Calculated properties

K$_{3}$O$_{6}$PuRb$_{2}$ (C2/m, No. 12) by DFT-r2SCAN → calculated band gap E$_{g}$ 2.34 eV
AsSeZr (Immm, No. 71) by DFT-HSE06 → calculated band gap E$_{g}$ 0.00 eV
Rb2SnAs2 (Ibam) by DFT-HSE06 → calculated band gap E$_{g}$ 1.58 eV
F$_{6}$FeSr$_{2}$ (P2$_{1}$/c, No. 14) by DFT-HSE06 → calculated band gap E$_{g}$ 4.30 eV
HfGaSi (Cmcm) by DFT-r2SCAN → calculated band gap E$_{g}$ 0.00 eV
Al$_{3}$GaLa$_{2}$Pt$_{4}$ (P-4m2, No. 115) by DFT-r2SCAN → calculated band gap E$_{g}$ 0.00 eV
CsFeO$_{8}$S$_{2}$ (P-3, No. 147) by DFT-HSE06 → calculated band gap E$_{g}$ 3.72 eV
AgRb$_{2}$Te$_{4}$V (Fddd, No. 70) by r2SCAN+rVV10 → calculated band gap E$_{g}$ 0.84 eV
Br$_{6}$Cs$_{2}$LiNp (Fm-3m, No. 225) by r2SCAN+U → calculated band gap E$_{g}$ 2.75 eV
Br$_{5}$LaPu (P2$_{1}$/m, No. 11) by DFT-HSE06 → calculated band gap E$_{g}$ 0.65 eV
Na7Al(CO3)2(HCO3)2F4 (P-1) by GW (G0W0@r2SCAN) → calculated band gap E$_{g}$ 9.18 eV
CrFe$_{4}$LiO$_{8}$ (C2/m, No. 12) by r2SCAN+U → calculated band gap E$_{g}$ 1.68 eV
AsCu$_{2}$O$_{5}$ (Pnnm, No. 58) by DFT-r2SCAN → calculated band gap E$_{g}$ 0.00 eV
Ni$_{4}$O$_{12}$P$_{3}$ (I-42d, No. 122) by DFT-HSE06 → calculated band gap E$_{g}$ 0.00 eV
Cl$_{6}$MnRbRu (P312, No. 149) by r2SCAN+U+rVV10 → calculated band gap E$_{g}$ 0.48 eV
BaBrFeO$_{2}$ (C2/m, No. 12) by DFT-HSE06 → calculated band gap E$_{g}$ 3.51 eV
AgIn$_{5}$Se$_{8}$ (C2, No. 5) by DFT-HSE06 → calculated band gap E$_{g}$ 1.07 eV [observed: AgIn5Se8 (P-42m): band gap = 1.1 eV (polycrystal, UV-vis absorption edge)]
F$_{6}$HgK$_{2}$ (P-3m1, No. 164) by DFT-HSE06 → calculated band gap E$_{g}$ 2.38 eV
Ca3Ni4Ga2 (C2/m) by DFT-r2SCAN → calculated band gap E$_{g}$ 0.00 eV
GaGeSe (R-3m, No. 166) by DFT-HSE06 → calculated band gap E$_{g}$ 1.02 eV
ordered Mg$_{0.5}$Hg$_{0.5}$Se (P1, No. 1) by DFT-HSE06 → calculated band gap E$_{g}$ 1.75 eV
LaCeCuS4 (P21/m) by DFT-r2SCAN → calculated band gap E$_{g}$ 0.00 eV
CoO$_{4}$Te (P2/m, No. 10) by DFT-HSE06 → calculated band gap E$_{g}$ 2.28 eV [observed: CoO4Te (dirutile-type monoclinic, P21/c): band gap = 2.42 eV (optical absorption spectroscopy)]
Br$_{2}$Fe$_{2}$I$_{6}$Ni (P-3, No. 147) by DFT-HSE06 → calculated band gap E$_{g}$ 1.81 eV